{"compound": "pyrite-type MnTe2", "space_group": "Pa-3", "method": "r2SCAN+rVV10", "remark": "without LO-TO splitting", "highest Γ-point phonon frequency [cm-1]": 174, "expt.": "highest zone-centre phonon 183 cm⁻¹ (single crystal, polarised Raman scattering)"}
{"compound": "CaV(AsO4)2", "space_group": "C2/m", "method": "r2SCAN+U", "remark": "has imaginary modes; without LO-TO splitting", "highest Γ-point phonon frequency [cm-1]": 936}
{"compound": "Ga4BiAs3 (gallium bismuth arsenide)", "space_group": "Amm2", "method": "r2SCAN+rVV10", "remark": "without LO-TO splitting", "highest Γ-point phonon frequency [cm-1]": 260}
{"compound": "K2PtC2 (potassium platinum carbide)", "space_group": "P-3m1", "method": "r2SCAN meta-GGA", "remark": "without LO-TO splitting", "highest Γ-point phonon frequency [cm-1]": 1844, "expt.": "highest zone-centre phonon 1840 cm⁻¹ (powder, Raman)"}
{"compound": "AgTa(PO4)2", "space_group": "C2/m", "method": "r2SCAN meta-GGA", "remark": "without LO-TO splitting", "highest Γ-point phonon frequency [cm-1]": 1267}
{"compound": "Sr2As", "space_group": "I4/mmm", "method": "r2SCAN+rVV10", "remark": "without LO-TO splitting", "highest Γ-point phonon frequency [cm-1]": 158}
{"compound": "PbNi3(P2O7)2", "space_group": "P21/c", "method": "r2SCAN+U", "remark": "without LO-TO splitting", "highest Γ-point phonon frequency [cm-1]": 1210}
{"compound": "NdScGe", "space_group": "I4/mmm", "method": "r2SCAN meta-GGA", "remark": "without LO-TO splitting", "highest Γ-point phonon frequency [cm-1]": 250}
{"compound": "SrMg2Au", "space_group": "Cmcm", "method": "r2SCAN meta-GGA", "remark": "without LO-TO splitting", "highest Γ-point phonon frequency [cm-1]": 241}
{"compound": "InMo4S8 (indium molybdenum sulfide)", "space_group": "F-43m", "method": "r2SCAN meta-GGA", "remark": "without LO-TO splitting", "highest Γ-point phonon frequency [cm-1]": 457}
{"compound": "Sr2CuO2Br", "space_group": "R-3m", "method": "r2SCAN meta-GGA", "remark": "without LO-TO splitting", "highest Γ-point phonon frequency [cm-1]": 646}
{"compound": "SrMn(SeO3)2", "space_group": "P21/c", "method": "r2SCAN+U", "remark": "without LO-TO splitting", "highest Γ-point phonon frequency [cm-1]": 820}
{"compound": "BaCuScTeSe2", "space_group": "Cmcm", "method": "r2SCAN+rVV10", "remark": "without LO-TO splitting", "highest Γ-point phonon frequency [cm-1]": 247}
{"compound": "Ag4TeO5", "space_group": "I4/m", "method": "r2SCAN meta-GGA", "remark": "without LO-TO splitting", "highest Γ-point phonon frequency [cm-1]": 684}
{"compound": "Bi4Mn6O19 (bismuth manganese oxide)", "space_group": "I23", "method": "r2SCAN+U", "remark": "has imaginary modes; without LO-TO splitting", "highest Γ-point phonon frequency [cm-1]": 688}
{"compound": "ZnCoFe4O8 (zinc cobalt iron oxide)", "space_group": "F-43m", "method": "r2SCAN+U", "remark": "without LO-TO splitting", "highest Γ-point phonon frequency [cm-1]": 663, "expt.": "ZnCoFe4O8 (alloy, Fd-3m): highest zone-centre phonon 683 cm⁻¹ (nanostructure, Raman)"}